orthorhombic AgVO₂(IO₃)₂ [Pccn, orthorhombic] / PBE0 / calculated bandgap energy: 3.80 eV
tetragonal Sm₂Ti₂O₅S₂ [I4/mmm, tetragonal] / PBEsol (remark: 4f levels left out) / calculated bandgap energy: 0.73 eV; vs lab value: band gap 2.13 eV
A15 V₃Sn [Pm-3n, cubic] / HSE06 / calculated bandgap energy: 0.14 eV; vs lab value: band gap 0 eV (A15, a metal, no gap)
tetragonal Tl₄PbTe₃ [I4/mcm, tetragonal], geometry optimized at the r²SCAN+rVV10 level / r2SCANh / calculated bandgap energy: 0.69 eV; vs lab value: band gap 0.19 eV (tetragonal, single crystal, ellipsometry / UV-vis diffuse reflectance)
tetradymite-type Sb₂Te₂Se / PBE0 / calculated bandgap energy: 1.10 eV; vs lab value: band gap 0.34 eV (296 K, optical transmission)
spinel CdIn₂O₄, based on the r2SCAN crystal structure / HSE06 with spin-orbit coupling / calculated bandgap energy: 2.52 eV
beta-Cs₂SO₄ / PBE / calculated bandgap energy: 4.99 eV
γ-CuBr [F-43m, cubic], based on the r2SCAN crystal structure / mBJ / calculated bandgap energy: 1.92 eV; vs lab value: band gap 2.94 eV (cubic, 300 K, direct)
spinel CoCr2O4 [Fd-3m] / r2SCAN+U / calculated bandgap energy: 2.66 eV; vs lab value: band gap 2.5 eV (single crystal, 10 K, optical conductivity onset from reflectivity)
Rb2TeI6 [Fm-3m], on the r2SCAN+rVV10 structure / CAM-B3LYP / calculated bandgap energy: 3.80 eV; vs lab value: Rb2TeI6 (P4/mnc): optical gap 1.46 eV (300 K, diffuse reflectance)
orthorhombic RbSb [P2₁2₁2₁, orthorhombic] / PBE0 / calculated bandgap energy: 1.73 eV; vs lab value: band gap 0.88 eV
orthorhombic SrB₄O₇ [Pmn2₁, orthorhombic] / B3LYP / calculated bandgap energy: 9.37 eV; vs lab value: optical gap 10.33 eV (orthorhombic Pmn21, optical absorption edge)